Computed values

With r²SCANh, we obtain for Ge4Si4B9As8N9 (P3m1) a calculated band gap of 2.11 eV. With r²SCAN, we obtain for Ba2Ta7O8S2 (I4/mmm) a calculated density of 9.94 g cm⁻³, an energy above the lowest-energy combination of other phases of 22 meV/atom, a cohesive energy (E_coh) of 7.03 eV per atom and a D(EF) of 0.14 per eV per atom. With r²SCAN, we obtain for Ba3InIrO3 (P4/nmm) a V/N of 21.3 Å³ per atom. Calculations on CeHf3O8 (P1) with HSE yield a calculated direct gap Eg^dir of 3.73 eV. With r²SCAN, we obtain for Ag3Zr2O6 (P-31m) an E_f of -2.00 eV per atom. With r²SCAN, we obtain for PtCu2Be9 (P-4m2) a V/N of 9.0 Å³ per atom. With r²SCAN, we obtain for Ga12O17 (P-1) a calculated density of 5.90 g cm⁻³, an energy above the lowest-energy combination of other phases of 28 meV/atom and a cohesive energy (E_coh) of 4.86 eV per atom. With r²SCAN+rVV10, we obtain for the (10-14) surface of CsNdTe2 (R-3m) (remark: 4f levels left out) a VBM depth below vacuum of 4.50 eV. Calculations on LiVMoS4 (Pmma) with r²SCAN yield an average surface energy of the equilibrium crystal shape of 0.66 J m-2, a proportion of the equilibrium particle surface occupied by the dominant facet type of 59 % and an ECS flatness of 3.17. Measurements on BAsO4 (I-4) find a bulk modulus of 49 GPa (powder, high-pressure X-ray diffraction). With r²SCAN, we obtain for BAsO4 (C2221) a K0 of 51 GPa. Calculations on MgPd2Al (Fm-3m) with r²SCAN yield a K0 of 137 GPa. With r²SCAN, we obtain for the (110) surface of Ag12PbMg5Ge6Se24 (C2) a surface energy σ of 0.41 J m-2. Calculations on the (11-28) surface of ordered ScAs0.5P0.5 (P63/mmc) with r²SCAN yield a surface energy σ of 1.25 J m-2. Calculations on Cu3TaTe2Se2 (F-43m) with HSE yield a calculated direct gap Eg^dir of 2.28 eV and a calculated band-gap energy (incl. SOC) of 1.89 eV. Experiment gives ZrO2 (Fm-3m) a Young's modulus of 200 GPa (cubic, ceramic, 293 K). Experiment gives ZrO2 (monoclinic, P21/c) a shear modulus of 97 GPa (polycrystal, extrapolated to zero porosity). Calculations on cubic ZrO2 with r²SCAN yield a shear modulus μ of 116 GPa and an E of 302 GPa. With r²SCAN, we obtain for the (001) surface of CoNi9 (P21) (remark: on the CoNi3 side of (001), next to Co and Ni) a r2SCAN H2O(g) dissociative chemisorption barrier of 0.19 eV, a dissociation barrier of adsorbed H2O (r2SCAN) of 0.72 eV, a H2O dissociation TS energy (r2SCAN) of 0.19 eV and a r2SCAN final-state (FS) energy of H2O split into neighbouring adsorbates of -1.09 eV.